Benchmark for ReO3 (P6322)

Lattice constant a: calculated: GGA-PBEsol 4.844 Å; r²SCAN 4.842 Å | lab: 4.848 Å
Lattice constant c: calculated: GGA-PBEsol 4.441 Å; r²SCAN 4.451 Å | lab: 4.48 Å (powder X-ray diffraction)